Computed values

1. monoclinic Sr2FeSbO6 (space group P21/c, no. 14): r2SCAN+U volume 12.5 Å³ per atom
2. rhombohedral Rb2Pb(OH)6 (space group R-3, no. 148): r2SCAN+rVV10 formation energy -1.30 eV per atom
3. Rb2CuMoF6 (space group Fm-3m): DFT-PBE density 4.50 g/cm³, energy above competing phases 209 meV/atom, cohesive energy 4.04 eV/atom
4. trigonal Ca2H3Br (space group P-3m1, no. 164): r2SCANh volume 15.0 Å³ per atom
5. tetragonal lithium beryllium silicate (Li2BeSiO4) (space group I-4, no. 82): DFT-r2SCAN volume 8.8 Å³ per atom [observed: Li2BeSiO4 (Pc): volume 8.88 Å³/atom (diffraction)]
6. Ca3Fe2Si3O12 garnet: DFT-r2SCAN volume 10.9 Å³ per atom [observed: volume 10.97 Å³/atom (293 K, diffraction)]
7. rhombohedral RbF3 (space group R-3m, no. 166): DFT-r2SCAN electronic permittivity by r2SCAN 1.98
8. Sc2SbS3I3 (space group P21/m): r2SCAN+D4 volume 31.5 Å³ per atom
9. tetragonal Ba2CrZn2As2O2 (space group I4/mmm, no. 139): DFT-r2SCAN formation energy -1.58 eV per atom
10. CsMn2F5 (space group Pmmm): DFT-r2SCAN density 4.65 g/cm³, energy above competing phases 55 meV/atom, cohesive energy 4.34 eV/atom
11. triclinic K2Fe7O11 (space group P1, no. 1): r2SCAN+U net magnetic moment 0.20 μB per atom
12. tetragonal GdRh2Si2 (space group I4/mmm, no. 139): DFT-PBE net magnetic moment 0.00 μB per atom
13. triclinic BePdF6 (space group P-1, no. 2): r2SCAN+rVV10 formation energy -2.15 eV per atom
14. hexagonal TiFeGe (space group P-62m, no. 189): DFT-r2SCAN spin polarisation of a current along its best direction 0.0 %, largest altermagnetic splitting 0.00 eV, mean altermagnetic splitting 0.000 eV
15. bridgmanite (MgSiO3) (space group Pnma): DFT-r2SCAN net magnetic moment 0.00 μB per atom
16. hexagonal rubidium nickel trifluoride (RbNiF3) (space group P63/mmc, no. 194): r2SCAN+U formation energy -2.60 eV per atom